[DFT-PBE] CeIn4 (space group Imma, No. 74): net magnetic moment = 0.00 μB per atom
[BEEF-vdW] NaLu2HF6 (space group P3, No. 143), compare: mixture: formation energy in BEEF-vdW = -3.393 eV per atom, spread of the formation energy over BEEF-vdW's ensemble = 0.235 eV per atom, spread of the energy above the mixture of its competing phases = 31 meV per atom, share of the ensemble in which it lies below the mixture of its competing phases = 12 %
[r2SCAN+rVV10] CdPoO3 (space group R-3, No. 148): shear modulus = 33 GPa, Young's modulus = 87 GPa
[DFT (r2SCAN)] spinel Lu2MgS4: density = 5.09 g/cm³, energy above competing phases = -13 meV/atom, cohesive energy = 5.32 eV/atom
[hybrid DFT (HSE06)] BaPbBr4 (space group I41/amd, No. 141): computed band gap = 4.24 eV
[DFT (r2SCAN)] Cs3Ag2O4 (space group Cmcm, No. 63): computed band gap = 0.84 eV
[DFT (r2SCAN)] V2NiB2H (space group P4/mbm, No. 127): shear modulus = 178 GPa, Young's modulus = 438 GPa
[DFT-PBE] LaCeAsTe (space group P21/m, No. 11): volume = 30.9 Å³ per atom
[r2SCAN+rVV10] KAcTc2O6 (space group P4/mmm, No. 123): formation energy = -2.40 eV per atom
[DFT-PBE] LaMgPtSn (space group F-43m, No. 216): formation energy = -0.60 eV per atom
[hybrid DFT (HSE06)] Ba2CaMoO6 (space group I4/m, No. 87): volume = 14.7 Å³ per atom [experiment: Ba2CaMoO6 (Fm-3m): volume 14.71 Å³/atom (diffraction)]
[DFT (r2SCAN)] TlMnF4 (space group C2/c, No. 15): volume = 15.2 Å³ per atom
[r2SCAN+rVV10] BaMn2Sb2 (space group I4/mmm, No. 139): density = 5.91 g/cm³, energy above competing phases = -92 meV/atom, cohesive energy = 3.69 eV/atom
[r2SCAN+rVV10] Fe2OCl4·4H2O (space group P-42m, No. 111): computed least direct gap = 2.37 eV
[DFT (r2SCAN)] chromium antimony trisulfide (CrSbS3) (space group Pnma, No. 62): density = 4.29 g/cm³, energy above competing phases = -19 meV/atom, cohesive energy = 3.67 eV/atom
[DD-r2SCANH with spin-orbit coupling] barium lithium fluoride (LiBaF3) (space group P63/mmc, No. 194): excess of the least direct gap over the band gap by DD-r2SCANH = 0.08 eV